Calculations on Cd₃ZnSe₃Te (space group P3m1, #156) with PBEsol+D3(BJ) yield an average volume per atom of 27.1 A^3/atom. Calculations on ZrZn3 (space group I4/mmm) with PET-OMAD-S (machine-learned potential) yield an average volume per atom of 16.0 A^3/atom. Calculations on SrBiNO₂ (space group I4/mcm, #140) (at a pressure of 5 GPa) with PET-OMAD-S (machine-learned potential) yield an average volume per atom of 14.2 A^3/atom. With r²SCAN, we obtain for YAg (space group Cmcm) an average volume per atom of 24.6 A^3/atom. Experiment gives YAg (Pm-3m) a volume of 23.70 Å³/atom (diffraction). Calculations on Sr₂Pb₂ZrSnTi₂O₁₂ (space group I4mm, #107) ((110) biaxial strain, ε = -3%) with CHGNet 0.3.0 (machine-learned potential) yield an average volume per atom of 13.0 A^3/atom. With PET-OMat-S (machine-learned potential), we obtain for Li₂Ga (space group P6̄2m, #189) an average volume per atom of 16.1 A^3/atom. In experiments on Li2Ga (Cmcm), the volume is 15.83 Å³/atom (diffraction). With PBE, we obtain for Fe2Pt3Ni3 (space group Cmmm) (at 20 GPa) an average volume per atom of 12.1 A^3/atom. With PBE, we obtain for Zr₄Co₂In₅ (space group P2/m, #10) ((001) biaxial strain, ε = +1.5%) an average volume per atom of 21.1 A^3/atom. With PET-OMat-S (machine-learned potential), we obtain for VPtTe₄ (space group P2/m, #10) (at a pressure of 4 GPa) an average volume per atom of 24.5 A^3/atom. With r²SCAN, we obtain for Cu₄In₃AlO₈ (space group P2/m, #10) (uniaxially strained by +1% along [001]) an average volume per atom of 12.8 A^3/atom. Calculations on Ti₂NbAlC₂ (space group P3m1, #156) with r²SCAN yield an average volume per atom of 12.9 A^3/atom. Calculations on ordered In₀.₇₅Ga₀.₂₅Se (space group I422, #97) ((110) biaxial strain, ε = -1.2%) with PBEsol yield an average volume per atom of 25.0 A^3/atom. Calculations on Cd₂ZnTe₃ (space group Cmc2₁, #36) ((010) biaxial strain, ε = +1%) with PBE yield an average volume per atom of 34.7 A^3/atom. Calculations on TiHfCN (space group R3m, #160) (uniaxially strained by +2.4% along [0001]) with MACE-MPA-0 (machine-learned potential) yield an average volume per atom of 11.2 A^3/atom. With PBE+U, we obtain for Ba₂TiSnO₆ (space group Fm3̄m, #225) an average volume per atom of 13.9 A^3/atom. With PBE, we obtain for Sn₂CSe₆ (space group C222, #21) (at a pressure of 3 GPa) an average volume per atom of 32.3 A^3/atom. Calculations on CsCuVF₆ (space group C2/c, #15) with PBE+U yield an average volume per atom of 16.6 A^3/atom. With PBE, we obtain for MgCd₅S₃Te₃ (space group Pm, #6) an average volume per atom of 30.0 A^3/atom. With PBEsol, we obtain for MgF₂ (space group Pa3̄, #205) (at a pressure of 5 GPa) an average volume per atom of 9.6 A^3/atom. When MgF2 (P42/mnm) at ambient pressure is measured, the volume is 10.73 Å³/atom (diffraction). Calculations on ZrMoO₅ (space group Pm, #6) ((010) biaxial strain, ε = -1%) with CHGNet 0.3.0+D3(BJ) (machine-learned potential) yield an average volume per atom of 13.6 A^3/atom. Calculations on BaTiS₃ (space group R3m, #160) with MACE-MPA-0 (machine-learned potential) yield an average volume per atom of 22.9 A^3/atom. When BaTiS3 (P63/mmc) is measured, the volume is 22.92 Å³/atom (diffraction). Calculations on CsCNTe (space group Pnma) with PBEsol yield an average volume per atom of 30.0 A^3/atom. With GFN1-xTB (tight binding), we obtain for ordered Ge₀.₆Si₀.₄ (space group R3̄m, #166) ((0001) biaxial strain, ε = -1.2%) an average volume per atom of 23.0 A^3/atom. With PBEsol, we obtain for Sr₂PbTiO₆ (space group P4mm, #99) (uniaxially strained by +0.5% along [100]) an average volume per atom of 14.0 A^3/atom.